Q: What does LDA give for neutral V(Zn) (site 5 of 5) in Cd5Zn5S8Se2 (space group Cm, monoclinic) (supercell of 40 atoms) (remark: doubtful: the moment doesn't fit the electron count, so bands are partly filled on this k-mesh)?
A: The net spin moment of the cell is 0.653 μB and the largest spin moment on one atom is 0.091 μB.

Experiment gives Lu2O3 (Ia-3) a band gap of 5.5 eV (optical edge).
Task: estimate the HSE06 result for lutetium oxide (Lu2O3) (space group R-3c, rhombohedral).
Answer: theoretical band gap 5.86 eV

Q: What does PBEsol give for a (110)-oriented surface of Ti4MoNi (space group P4/mmm, tetragonal) (film thickness 4.4 Å)?
A: The density of states within about 0.2 eV of the Fermi level is 1.365 states/eV per atom.

Q: What does PBEsol give for Co2Ag (space group P-3m1)?
A: The density of states within about 0.2 eV of the Fermi level is 0.771 states/eV per atom, the spin polarisation near the Fermi level is -58.50 % and the largest spin moment on one atom is 1.708 μB.